1. Hf₂NaPS₂ (P3̄m1): r²SCAN average volume per atom 19 Å^3/atom
2. Li₂PtZn (F4̄3m): GGA-PBEsol total magnetic moment per atom 0.0 μ_B/atom
3. Ti2GaN (P63/mmc): r²SCAN avg. imaginary dielectric constant from band-to-band transitions (800–2500 nm) 28.9, spectrally averaged (700–1350 nm) volume-normalised absorption of a small nanosphere in water 5.1 μm² per μm³, spectrally averaged (400–700 nm) volume-normalised absorption of a small nanosphere in water 14.2 μm² per μm³
4. BaO₃Sb (R3̄): HSE calculated band-gap energy 1.5 eV [observed: BaO3Sb (breathing-distorted cubic perovskite, Fm-3m): smallest direct gap 2.54 eV (powder, 300 K, diffuse reflectance spectroscopy)]
5. N₂Na₂O₅ (P1): r²SCAN piezoelectric charge coefficient d_33 along the direction of its maximum 7.8 pC/N, maximum longitudinal piezoelectric constant e_33 0.17 C m⁻², maximum longitudinal piezoelectric voltage coefficient 174.2 mV m/N, hydrostatic piezoelectric strain constant 3.3 pC/N, maximum shear piezoelectric coefficient 14.9 pC/N
6. K2Ag3BH4 (P-3): r2SCAN+rVV10 E_f -0.2 eV atom⁻¹
7. Al₅W (R3̄c): r²SCAN bulk resistivity at room temperature 19 μΩ cm
8. K₂O₅Si₂ (C2/c): r²SCAN total magnetic moment per atom 0.0 μ_B/atom